r²SCAN gives CaZnCd2O4 (P-42m) an E_form of -1.74 eV/atom. HSE gives AlSb (F-43m) a calculated max. energy gap near EF of 1.894 eV and a calculated ε(lowest unoccupied) − ε(highest occupied) of 1.894 eV. Experimentally, it has a band gap of 1.6 eV (sphalerite, 298 K). GGA-PBEsol predicts that ordered GaP0.4As0.6 (Cm, no. 8) has a calculated smallest direct gap of 0.928 eV. As measured, GaP0.4As0.6 (alloy, F-43m) has a band gap of 1.91 eV (300 K). DFT-LDA predicts that a (10-10) slab of hcp palladium (14.1-Å-thick slab) has a DOS within ~0.2 eV of EF of 2.209 states/eV per atom. GGA-PBEsol gives a neutral gallium vacancy (V_Ga) (site 2 of 5) in InGa5N6 (P1, no. 1) (supercell of 24 atoms) (remark: doubtful: it relaxed to a cell whose proportions differ from the given one's by over 8%) a cell spin magnetic moment of 2.978 μ_B and a maximum local spin moment of 0.485 μ_B. SevenNet-0+D3(BJ) (machine-learned potential) predicts that a neutral copper interstitial (Cu_i) in Hf3SnO8 (P-43m, no. 215) (24-site supercell, all Δμ = 0 relative to the elemental phases) has a defect formation enthalpy ΔHf of 5.60 eV. PET-OMat-S (machine-learned potential) predicts that CeFeCoP2 (I-4m2, no. 119) has an atomic volume of 14.9 Å³ per atom. GGA-PBE predicts that a (110) slab of xenotime-type scandium arsenate (7.2-Å-thick slab) has a mean nearest-neighbour (NN) spacing of 1.794 Å, a slab thickness d between the centres of the outermost atoms of 6.762 Å and a minimum distance between any two atoms of 1.712 Å. PBE0@PBE predicts that a (110) slab of Li3Cl2I (I4/mmm, no. 139) (8.2-Å-thick slab) has a valence band maximum below the vacuum level of 7.59 eV. GGA-PBE predicts that substitutional gallium on the magnesium site (Ga_Mg) (site 2 of 2) in Mg5ZnO6 (P31m, no. 157) (dopant: Ga, 6.67%) has a lattice constant a of 5.730 Å, a unit-cell parameter c of 5.202 Å, an average of the 4 shortest interatomic distances from the doping site of 1.922 Å and a change in average atomic volume of 1.069 %. r²SCAN+D3(BJ) predicts that a nanosheet of ordered GaTe0.5Se0.5 (P6_3mc, no. 186) (3-layer slab) has a calculated smallest direct gap of 1.028 eV. Measurements on GaTe0.5Se0.5 (alloy, monoclinic, C2/m) find a band gap of 1.8 eV (nanostructure, photoluminescence). rev-vdW-DF2 gives a neutral Mo vacancy (next to 6 Te) in MoSeTe (P-6m2) (24-atom cell, from the pure elements) (remark: doubtful: it includes the strain energy of another functional's geometry) a defect formation enthalpy ΔHf of 2.32 eV.